Computed values

Sr2CaWO6 (P21/c)
functional: hybrid DFT (HSE06)
theoretical band gap: 4.70 eV
observed: band gap = 3.6 eV (powder, diffuse reflectance)

ScAl3N4 (Amm2)
functional: hybrid DFT (HSE06)
theoretical band gap: 4.15 eV

AgAsS (#29)
functional: hybrid DFT (HSE06)
theoretical band gap: 0.00 eV

CsErZnTe₃ (#63)
functional: hybrid DFT (HSE06)
remark: 4f levels left out
theoretical band gap: 2.08 eV
observed: band gap = 2.12 eV (approximate value)

Lu3MgC (Pm-3m)
functional: DFT (r2SCAN)
theoretical band gap: 0.00 eV

La₆IrO₁₂ (#148)
functional: DFT (r2SCAN)
theoretical band gap: 1.12 eV

ZnAlAsSe (#31)
functional: hybrid DFT (HSE06)
theoretical band gap: 2.55 eV

Ag₂ZnGeSeS₃ (#8)
functional: hybrid DFT (HSE06)
theoretical band gap: 1.41 eV

Ho2Pt5Si2 (P4/mmm)
functional: DFT (r2SCAN)
remark: 4f levels left out
theoretical band gap: 0.00 eV

SrSe₃ (#7)
functional: hybrid DFT (HSE06)
theoretical band gap: 1.27 eV

Zn₃In₂Te₆ (#146)
functional: hybrid DFT (HSE06)
theoretical band gap: 1.57 eV

Ca₂CoTaO₆ (#11), spin-restricted
functional: r²SCAN+U
theoretical band gap: 1.77 eV

SrAl(BO₃)F₂ (#190)
functional: an optimally tuned hybrid with spin-orbit coupling
theoretical band gap: 10.36 eV

LiGeSbTe3 (P3m1)
functional: hybrid DFT (HSE06)
theoretical band gap: 1.08 eV

Ag₂HfF₇ (#63)
functional: hybrid DFT (HSE06)
theoretical band gap: 2.54 eV

zinc-blende BePo
functional: DD-r²SCANH with spin-orbit coupling
theoretical band gap: 1.67 eV